First-principles data

Within r2SCAN, Pd_Ti in rutile titanium dioxide (25% Pd doping) is found to have a lattice constant a of 4.598 Å, a lattice constant c of 2.991 Å, a mean distance from the doped site to its 6 nearest neighbours of 1.997 Å and a change in volume per atom of 0.858 %.

Within rev-vdW-DF2, Tl₄O₃ (space group P2₁/m) is found to have a lattice constant a of 7.644 Å, a lattice constant b of 3.517 Å, a lattice constant c of 10.99 Å, a density of 10.30 g/cm³, a mean distance to the nearest neighbour of 2.382 Å and a β of the conventional cell of 109.1 °.

Within PBEsol, Mo_W (next to 10 Si) in ordered WGe₀.₅Si₁.₅ (space group Cmmm) (1-in-8 replacement) is found to have a lattice constant a of 6.459 Å, a lattice constant b of 15.81 Å, a lattice constant c of 3.227 Å, a mean distance from the doped site to its 10 nearest neighbours of 2.611 Å and a change in volume per atom of -0.068 %.

Within PBEsol, Al (aluminum) is found to have a lattice constant a of 4.023 Å, a density of 2.752 g/cm³, a mean distance to the nearest neighbour of 2.845 Å and a mean distance from Al to its 12 nearest neighbours of 2.845 Å. As measured, it has a = 4.04 Å and a density of 2.7 g/cm³ (cubic, 293 K).

Within PBE, TaNbN2 (space group P-6m2) is found to have a lattice constant a of 2.956 Å, a lattice constant c of 5.783 Å, a density of 11.45 g/cm³, a mean distance to the nearest neighbour of 2.235 Å and a shortest distance between two atoms of 2.232 Å.

Within r2SCAN, Se_Sb in NaSnSb (space group P6₃mc) (1-in-8 replacement) is found to have a lattice constant a of 4.315 Å, a lattice constant c of 11.71 Å, a mean distance from the doped site to its 7 nearest neighbours of 3.101 Å and a change in volume per atom of -1.032 %.

Within PBEsol, α-zirconium monosilicide (space group Pnma) is found to have a lattice constant a of 6.945 Å, a lattice constant b of 3.772 Å and a lattice constant c of 5.279 Å. When it is measured, a = 6.993, b = 3.784, c = 5.3 Å (powder, Debye-Scherrer XRD, on the paper's own axes).

Au substituting for Co (site 1 of 2) in Co2NiAgAl4 (space group Pmmm) (12.5% Au) was studied in PBEsol, where its lattice constant a equals 2.949 Å, its lattice constant b equals 5.815 Å, its lattice constant c equals 5.987 Å, its mean distance from the doped site to its 8 nearest neighbours equals 2.550 Å and its change in volume per atom equals 2.483 %.

Within PBE+D3(BJ), SnGe₂S₃Se₃ (space group P31m) is found to have a lattice constant a of 6.222 Å, a lattice constant c of 5.910 Å, a density of 5.003 g/cm³, a mean distance to the nearest neighbour of 2.509 Å and a mean spacing of the layers of 5.910 Å.

ordered Mg₀.₂Cd₀.₈Se₀.₆Te₀.₄ (space group Cm) was studied in r2SCAN, where its lattice constant a equals 14.70 Å, its lattice constant b equals 4.444 Å and its lattice constant c equals 10.87 Å.

Nb_Mo in MoPtTe₄ (space group P-6m2) (1-in-4 replacement) was studied in rVV10, where its lattice constant a equals 3.756 Å, its lattice constant c equals 13.29 Å, its mean distance from the doped site to its 6 nearest neighbours equals 2.833 Å and its change in volume per atom equals 0.360 %.

ordered Cd₀.₇₅Hg₀.₂₅Se₀.₂₅Te₀.₇₅ (space group R3m) was studied in PBEsol, where its lattice constant a equals 4.535 Å, its lattice constant c equals 44.36 Å, its density equals 6.301 g/cm³, its mean distance to the nearest neighbour equals 2.754 Å and its shortest distance between two atoms equals 2.662 Å.

Within rVV10, P_C in C (carbon) (space group Fmmm) (1-in-48 replacement) is found to have a lattice constant a of 2.486 Å, a lattice constant b of 4.306 Å and a mean distance from the doped site to its 3 nearest neighbours of 1.716 Å.

P_Si in zinc blende silicon carbide (1-in-16 replacement) was studied in PBEsol, where its lattice constant a equals 4.354 Å, its mean distance from the doped site to its 4 nearest neighbours equals 1.821 Å and its change in volume per atom equals -0.836 %.

Sn₃Se₂Te (space group P-3m1) was studied in r2SCAN, where its lattice constant a equals 4.345 Å, its lattice constant c equals 10.60 Å, its density equals 6.150 g/cm³, its mean distance to the nearest neighbour equals 3.047 Å and its shortest distance between two atoms equals 3.024 Å.

PtNiGe₂ (space group Pmc2₁) was studied in PBEsol, where its lattice constant a equals 3.557 Å, its lattice constant b equals 5.965 Å, its lattice constant c equals 5.503 Å, its density equals 11.35 g/cm³, its mean distance to the nearest neighbour equals 2.393 Å and its shortest distance between two atoms equals 2.375 Å.

Within PBEsol, Ag substituting for Cu in CuS (space group P42/mmc) (1 in 16) is found to have a lattice constant a of 3.449 Å, a lattice constant c of 5.957 Å, a mean distance from the doped site to its 4 nearest neighbours of 2.456 Å and a change in volume per atom of 1.389 %.

Within PBE, Ga_Zn in ordered Mg₀.₇₅Zn₀.₂₅O (space group Cmmm) (1-in-4 replacement) is found to have a lattice constant a of 6.071 Å, a lattice constant b of 8.586 Å, a lattice constant c of 3.039 Å, a mean distance from the doped site to its 6 nearest neighbours of 2.172 Å and a change in volume per atom of 1.698 %.

Within PBEsol, Ga2Al3P4As (space group Cm) is found to have a lattice constant a of 12.89 Å, a lattice constant b of 3.888 Å, a lattice constant c of 9.526 Å, a density of 3.349 g/cm³, a mean distance to the nearest neighbour of 2.371 Å and a β of the conventional cell of 119.5 °.

Within PBE, FeCo₃S₈ (space group R-3) is found to have a lattice constant a of 7.747 Å and a lattice constant c of 9.493 Å.

Pb_Al in ordered Ga₁.₅Al₀.₅O₃ (space group R3) (1-in-4 replacement) was studied in PBE, where its lattice constant a equals 5.086 Å, its lattice constant c equals 13.71 Å, its mean distance from the doped site to its 6 nearest neighbours equals 2.277 Å and its change in volume per atom equals 4.988 %.

InGa₂As₃ (space group P3m1) was studied in r2SCAN, where its lattice constant a equals 4.096 Å and its lattice constant c equals 20.34 Å.

Au_Ni (next to 12 Ni) in Ni₇Pt (space group Fm-3m) (14.3% Au doping) was studied in PBE, where its lattice constant a equals 7.350 Å, its mean distance from the doped site to its 12 nearest neighbours equals 2.599 Å and its change in volume per atom equals 7.010 %.

In₆N₅P (space group P3m1) was studied in PBEsol, where its lattice constant a equals 3.615 Å and its lattice constant c equals 17.89 Å.

Within r2SCAN, Cu_Mg (site 2 of 3) in Mg₅ZnO₆ (space group C2/m) (10% Cu doping) is found to have a lattice constant a of 15.43 Å, a lattice constant b of 2.990 Å, a lattice constant c of 5.143 Å, a mean distance from the doped site to its 6 nearest neighbours of 2.124 Å and a change in volume per atom of 0.334 %.

NbWMo₂S₈ (space group Cm) was studied in PBE+D3(BJ), where its lattice constant a equals 11.88 Å, its lattice constant b equals 3.198 Å, its lattice constant c equals 11.09 Å, its density equals 5.785 g/cm³, its mean distance to the nearest neighbour equals 2.406 Å and its β of the conventional cell equals 98.86 °.

Within r2SCAN, SnSSe (space group Imma) is found to have a lattice constant a of 7.471 Å, a lattice constant b of 7.690 Å and a lattice constant c of 10.62 Å.

Within PBE, TaB (tantalum monoboride) (space group Fm-3m) is found to have a lattice constant a of 4.595 Å, a density of 13.12 g/cm³, a mean distance to the nearest neighbour of 2.298 Å and a shortest distance between two atoms of 2.298 Å. Experiment gives TaB (orthorhombic, Cmcm) a density of 14.29 g/cm³ (theoretical density).

Cu_Zn in ordered Mg₀.₅Zn₀.₅O (space group Cm) (in-plane biaxial strain of -1.5%, (10-10) orientation (pseudocubic {211}), 1-in-9 substitution) was studied in PBEsol, where its lattice constant a equals 5.687 Å, its lattice constant b equals 3.186 Å, its lattice constant c equals 5.536 Å, its mean distance from the doped site to its 4 nearest neighbours equals 1.978 Å and its change in volume per atom equals -0.033 %.

Within r2SCAN+D3(BJ), Hf_Zr in ZrCl₃ (zirconium trichloride) (space group P6₃/mcm) (25% Hf doping) is found to have a lattice constant a of 6.334 Å, a lattice constant c of 5.993 Å, a mean distance from the doped site to its 6 nearest neighbours of 2.500 Å and a change in volume per atom of -0.570 %.

TaWN₂ (space group Imm2) was studied in r2SCAN, where its lattice constant a equals 2.914 Å, its lattice constant b equals 5.753 Å, its lattice constant c equals 5.020 Å, its density equals 15.50 g/cm³, its mean distance to the nearest neighbour equals 2.198 Å and its shortest distance between two atoms equals 2.196 Å.

Within r2SCAN+D3(BJ), Zn₃In₂S₆ (space group P3m1) is found to have a lattice constant a of 3.855 Å and a lattice constant c of 18.13 Å. Measurements on Zn3In2S6 (P3m1) find a = 3.87, c = 18.9 Å (X-ray diffraction).